DFT results

PET-MAD-S 1.6 (machine-learned potential) predicts that a (010)-oriented surface of ordered Mo0.75W0.25Si2 [Immm, #71] (slab thickness = 3.9 Å) has a γ_surf of 2.08 J/m².
LAK gives Gd3AlC [Pm-3m] a density of states within about 0.4 eV of the Fermi energy of 0.359 states/eV per atom, a spin polarization near E_F of -15.72 % and a largest local magnetic moment (spin contribution) of 6.771 μB.
As measured, RbCu4S3 (P4/mmm) has a = 3.928, c = 9.43 Å (KCu4S3 type, single crystal, X-ray diffraction). PBEsol predicts that the rubidium copper sulfide RbCu4S3 [P4/mmm, #123] has a unit cell dimension a of 3.847 Å and a cell length c of 9.359 Å.
When Ga2AlN3 (alloy, P63mc) is measured, the band gap is 4.09 eV (film, photoluminescence peak). WC gives the gallium aluminum nitride Ga2AlN3 [P3m1, #156] a calculated minimum direct band gap of 2.178 eV.
MACE-MPA-0+D3(BJ) (machine-learned potential) predicts that Sc2AlInN4 [Pmmm] has a V/N of 10.9 Å3/atom.
HSE06@PBE predicts that a (11-20)-oriented surface of ordered ZnS0.75Se0.25 [P3m1, #156] (slab thickness = 3.8 Å) has a calculated electronic band gap of 4.22 eV.
HSEsol gives a Ga substitutional on Ti (Ga_Ti) in a sheet of Cl2 P2 Ti1 Zr1 (1-in-6 replacement) a calculated widest band gap in the vicinity of the Fermi level of 1.337 eV, a calculated energy separation between the highest filled and lowest empty states of 0.711 eV, a total spin magnetic moment of the cell of 1 μB and a largest local magnetic moment (spin contribution) of 0.162 μB.
PBE gives a Nb substitutional on Mo (Nb_Mo) in ordered W0.5Mo0.5O3 [P4mm, #99] (1-in-4 replacement) a unit cell dimension a of 5.361 Å, a cell length c of 4.059 Å, a ⟨d_NN⟩ (dopant site, 5-fold coordination) of 1.937 Å and an atomic volume change ΔΩ/Ω_0 of 0.934 %.
Measurements on MoFe2B4 (Immm) find a = 2.987, b = 3.097, c = 12.75 Å (single crystal, 293 K, single-crystal X-ray diffraction, on the paper's own axes). PBEsol gives MoFe2B4 [Immm] a unit cell dimension a of 2.963 Å, a unit-cell parameter b of 3.062 Å, a cell length c of 12.51 Å, a density of 7.345 g/cm^3, a mean NN distance of 1.931 Å and a shortest interatomic distance d_min of 1.780 Å.
PBEsol predicts that the (110) surface of RuNiAl2 [P4/mmm] (6.3 Å film) has a mean NN distance of 2.491 Å, a separation of the film's two opposite outermost atomic planes of 4.236 Å and a shortest interatomic distance d_min of 2.416 Å.
PBEsol predicts that a (100)-oriented surface of ordered Sn0.5Si0.5O2 [P-421m, #113] (slab thickness = 8.9 Å) has a mean NN distance of 1.769 Å, a separation of the film's two opposite outermost atomic planes of 8.746 Å and a shortest interatomic distance d_min of 1.643 Å.
rSCAN predicts that the hafnium selenide HfSe [P-6m2, #187] (remark: doubtful: it includes the strain energy of another functional's geometry) has an E_form of -1.35 eV/atom.
r²SCAN gives a Mn substitutional on Fe (Mn_Fe) in Fe-Co compound FeCo5 [P-6m2, #187] (25% Mn doping) a density of states within about 0.4 eV of the Fermi energy of 0.895 states/eV per atom, a spin polarization near E_F of -71.26 %, a total spin magnetic moment of the cell of 45.65 μB and a largest local magnetic moment (spin contribution) of 3.169 μB.
In experiments on Sn (I4/mmm), a = 3.182, c = 5.831 Å (diffraction). In experiments on Sn (A5, I41/amd), the density is 7.3 g/cm³ (298 K). PBE predicts that bct Sn [I4/mmm, #139] has a unit cell dimension a of 3.548 Å, a cell length c of 4.405 Å, a density of 7.110 g/cm^3, a mean NN distance of 3.338 Å and a shortest interatomic distance d_min of 3.338 Å.
PET-OMat-S (machine-learned potential) gives the titanium nickel germanide TiNiGe2 [Pmn21, #31] a VRH shear modulus G of 31.99 GPa and a VRH-averaged elastic modulus E of 87.60 GPa.
PET-OMat-S (machine-learned potential) predicts that Hf4 Ir1 Si8 Ti2 Zr1 [Pm, #6] has a V/N of 16.2 Å3/atom.
PBE predicts that a neutral Hf vacancy in HfTa2NbC4 [I4/mmm] (32-atom cell) has a density of states within about 0.4 eV of the Fermi energy of 0.265 states/eV per atom.
As measured, BiFeO3 (R3c) has an ordered moment of 3.75 μB (R3c, for Fe). vdW-DF2 gives rhombohedral BiFeO3 [R3c, #161] a largest local magnetic moment (spin contribution) of 3.782 μB.
PBE gives ordered W0.2Mo0.8 [C2/m, #12] a unit cell dimension a of 13.03 Å, a unit-cell parameter b of 4.472 Å, a cell length c of 2.742 Å, a density of 11.91 g/cm^3, a mean NN distance of 2.736 Å and a lattice parameter β (conventional cell) of 98.07 °.
PET-MAD-S 1.6 (machine-learned potential) gives Al1 Ga1 P1 Sb1 [P3m1, #156] a V/N of 24.8 Å3/atom.
r²SCAN predicts that neutral interstitial O (O_i) in rocksalt TiN [Fm-3m, #225] (Ti-rich case, periodic cell with 32 atoms) (remark: doubtful: it includes the strain energy of another functional's geometry) has a formation enthalpy of 2.81 eV.
r²SCAN gives the cobalt molybdenum silicide Co6MoSi6 [P6/mmm, #191] a density of states within about 0.4 eV of the Fermi energy of 0.552 states/eV per atom.
Experiment gives undoped ZnSe0.5Te0.5 (alloy, F-43m) a band gap of 2.3 eV. HSEsol predicts that neutral Te on the Se site (Te_Se) in ordered ZnSe0.5Te0.5 [R3m, #160] (in-plane biaxial strain of +0.5%, (0001) orientation (pseudocubic {111}), 28-atom simulation cell) has a calculated widest band gap in the vicinity of the Fermi level of 1.704 eV and a calculated energy separation between the highest filled and lowest empty states of 1.704 eV.
LDA gives B2 P2 Ta3 W3 [Amm2, #38] a density of states within about 0.4 eV of the Fermi energy of 0.515 states/eV per atom.